With WC, we obtain for orthorhombic Ta3VS10 (Amm2) (remark: doubtful) an average electron effective mass of 2.40 m0.
Calculations on tetragonal Sr2HfPbO6 (I4/m) with DFT-r2SCAN yield an average electron effective mass of 0.41 m0.
Calculations on defect chalcopyrite CdGa2Se4 (I-4) with PBE+D3 yield an average electron effective mass of 0.14 m0. As measured, it has an electron mass of 0.14 m_e (single crystal, 13 K, analysis of measured exciton spectra).
With DFT (LDA), we obtain for rhombohedral As2Te2S (R3m) (remark: doubtful: the gap is so narrow that the bands may be inverted) an average electron effective mass of 0.06 m0.
Calculations on tetragonal Sr2PbTiO6 (P4/mmm) with DFT-r2SCAN yield an average electron effective mass of 0.31 m0.
Calculations on monoclinic Cs5RbBr6 (P2/m) (ε_[100] = -0.8%, uniaxial) with DFT-PBE yield an average electron effective mass of 0.33 m0.
Calculations on orthorhombic SiGe3O8 (Immm) (-1% (001) biaxial strain) with DFT-PBE yield an average electron effective mass of 0.28 m0.
With DFT (LDA), we obtain for orthorhombic In2AlP2As (Imm2) (lattice parameters set to In2GaP2As values) an average electron effective mass of 0.08 m0.
With GLLB-SC, we obtain for high quartz (silicon dioxide) (+0.8% (10-10) biaxial strain) an average electron effective mass of 0.56 m0. In experiments on SiO2 (amorphous), the electron mass is 0.5 m_e (film, tunnelling effective mass, thermally grown thin oxide, Fowler-Nordheim tunnelling).
Calculations on rhombohedral BiAlO3 (R3m) (+1% (0001) biaxial strain) with DFT (LDA) yield an average electron effective mass of 0.26 m0.
With DFT-PBE, we obtain for trigonal ScIn2GaN4 (P3m1) (-2.4% (0001) biaxial strain) an average electron effective mass of 0.15 m0.
With DFT-PBE, we obtain for H4NF (P63mc) an average electron effective mass of 0.63 m0.
With AM05, we obtain for rhombohedral InAlO3 (R3m) (-3% (11-20) biaxial strain) an average electron effective mass of 0.27 m0.
Calculations on h-boron nitride (-1.5% (0001) biaxial strain) with rev-vdW-DF2 yield an average electron effective mass of 0.52 m0.
With DFT (LDA), we obtain for rhombohedral InGaAl2O6 (R3) ((0001) in-plane biaxial strain of -3.6%, no out-of-plane cell relaxation) an average electron effective mass of 0.38 m0.
Calculations on tetragonal SBT (I4/mmm) (under an applied pressure of 2 GPa) with DFT-r2SCAN yield an average electron effective mass of 0.44 m0.
Calculations on monoclinic aluminium chloride (C2/m) with r²SCAN+D3(BJ)-ATM yield an average electron effective mass of 1.01 m0.
With GLLB-SC, we obtain for cubic perovskite BTO (ε_[001] = -2%, uniaxial) an average electron effective mass of 0.73 m0. Experimentally, BaTiO3 (P4mm) has an electron mass of 6.5 m_e (n-type).
Calculations on Ge2SSe (Pmn21) (-1.5% biaxial strain in the (010) plane) with DFT (LDA) yield an average electron effective mass of 0.28 m0.
With PW91, we obtain for trigonal BeCd3S2Se2 (P3m1) (-0.5% (11-20) biaxial strain) an average electron effective mass of 0.13 m0.
With DFT-r2SCAN, we obtain for orthorhombic Cu2AlGaO4 (Imm2) (+1% (001) biaxial strain) an average electron effective mass of 0.56 m0.
With DFT-r2SCAN, we obtain for trigonal InAlP2 (P3m1) an average electron effective mass of 0.38 m0.
Calculations on orthorhombic SnGeO2 (Cmc2_1) with rev-vdW-DF2 yield an average electron effective mass of 0.42 m0.
Calculations on Sn2SSe3 (P-3m1) (+1% uniaxial strain along [1-100]) with PBE+D3(BJ) yield an average electron effective mass of 0.30 m0.